DFT results

rhombohedral Bi$_2$Se$_3$ by BLYP (remark: it relaxed far from the starting structure) -> volume 48.4 Å³ per atom [lab value: volume = 28.38 Å³/atom (diffraction)]
sillenite Bi$_{12}$GeO$_{20}$ by r2SCAN+D3 -> volume 15.7 Å³ per atom [lab value: volume = 15.82 Å³/atom (diffraction)]
ZnSeO$_3$ (Pbca, no. 61) by revPBE+D3 -> volume 13.5 Å³ per atom [lab value: volume = 13.40 Å³/atom (diffraction)]
α-FeP$_4$ by B3LYP -> volume 15.1 Å³ per atom [lab value: FeP4 (C2221): volume = 14.13 Å³/atom (diffraction)]
Tl$_2$CdSnSe$_4$ (I$\bar{4}$2m, no. 121) by BEEF-vdW -> volume 30.8 Å³ per atom
CsSbS$_2$ (P2$_1$/c, no. 14) by HSE06+D3 -> volume 30.7 Å³ per atom [lab value: volume = 32.64 Å³/atom (diffraction)]
MnP-type IrSi (Pnma) by LAK -> volume 14.3 Å³ per atom [lab value: volume = 13.99 Å³/atom (diffraction)]
Ba$_2$BiFeS$_5$ (Pnma, no. 62) by r2SCAN0 -> volume 27.3 Å³ per atom [lab value: volume = 26.52 Å³/atom (293 K, diffraction)]
skutterudite LaRu$_4$P$_{12}$ by optB88-vdW -> volume 15.9 Å³ per atom
ErBiW2O9 (Pnma) by MS2 -> volume 13.5 Å³ per atom [lab value: volume = 13.79 Å³/atom (293 K, diffraction)]
NbAu$_2$ (P6/mmm, no. 191) by r2SCAN-L -> volume 17.6 Å³ per atom [lab value: volume = 16.69 Å³/atom (diffraction)]
RuSe$_2$ (Pa$\bar{3}$, no. 205) by r2SCAN0 -> volume 17.4 Å³ per atom [lab value: volume = 17.41 Å³/atom (diffraction)]
Ti5Si3 (P63/mcm) by HSEsol -> volume 14.8 Å³ per atom [lab value: volume = 15.57 Å³/atom (diffraction)]
chalcopyrite ZnGeAs$_2$ (I$\bar{4}$2d, no. 122) by r2SCAN meta-GGA -> volume 22.6 Å³ per atom [lab value: volume = 22.40 Å³/atom (diffraction)]
RbAuCl$_4$ (C2/c, no. 15) by PBE+D3 -> volume 29.1 Å³ per atom [lab value: volume = 29.33 Å³/atom (diffraction)]
B33 HfPt by LAK -> volume 19.1 Å³ per atom [lab value: HfPt (Pm-3m): volume = 16.85 Å³/atom (diffraction)]
vysotskite (PdS) (P42/m) by B3LYP -> volume 18.2 Å³ per atom [lab value: volume = 17.07 Å³/atom (diffraction)]
rhombohedral TiF$_3$ by MACE-MPA-0 (a learned potential that was trained on PBE), at its own relaxed structure and not DFT's (remark: in space group Pm-3m) -> volume 15.5 Å³ per atom [lab value: volume = 14.53 Å³/atom (diffraction)]
berthierite (FeSb$_2$S$_4$) by HSEsol -> volume 21.5 Å³ per atom [lab value: volume = 21.77 Å³/atom (diffraction)]
zinc blende HgSe by r2SCAN meta-GGA -> volume 29.6 Å³ per atom [lab value: volume = 28.07 Å³/atom (diffraction)]
Cs2CuNbSe4 (Fddd) by SCAN -> volume 34.0 Å³ per atom [lab value: volume = 33.39 Å³/atom (293 K, diffraction)]
hexagonal YAlO$_3$ by PBE0 -> volume 11.7 Å³ per atom [lab value: volume = 12.34 Å³/atom (diffraction)]
ErCl3 (C2/m) by optB88-vdW -> volume 29.2 Å³ per atom
Zr$_2$InC MAX phase by RPBE -> volume 18.9 Å³ per atom
K2Cd(CN)4 (Fd-3m) by BEEF-vdW -> volume 25.6 Å³ per atom [lab value: volume = 24.06 Å³/atom (diffraction)]
Heusler Mn2VAl (Fm-3m) by r2SCAN meta-GGA -> volume 13.9 Å³ per atom
clathrate-I Ba$_4$Au$_3$Ge$_{20}$ by AM05 -> volume 23.3 Å³ per atom [lab value: volume = 23.32 Å³/atom (diffraction)]
CaC2-type LuC$_2$ (I4/mmm, no. 139) by r2SCAN+rVV10 -> volume 12.6 Å³ per atom
Nd$_3$Ni$_{13}$B$_2$ (P6/mmm, no. 191) by revPBE+D3 -> volume 12.8 Å³ per atom [lab value: volume = 13.14 Å³/atom (diffraction)]
ThRh3 (Pm-3m) by DFT-LDA -> volume 16.5 Å³ per atom [lab value: volume = 17.73 Å³/atom (diffraction)]
marcasite-type RuP2 (Pnnm) by r2SCAN meta-GGA -> volume 14.6 Å³ per atom [lab value: volume = 14.42 Å³/atom (diffraction)]
Ba3MgTa2O9 (P-3m1) by SCAN -> volume 13.6 Å³ per atom [lab value: volume = 13.65 Å³/atom (diffraction)]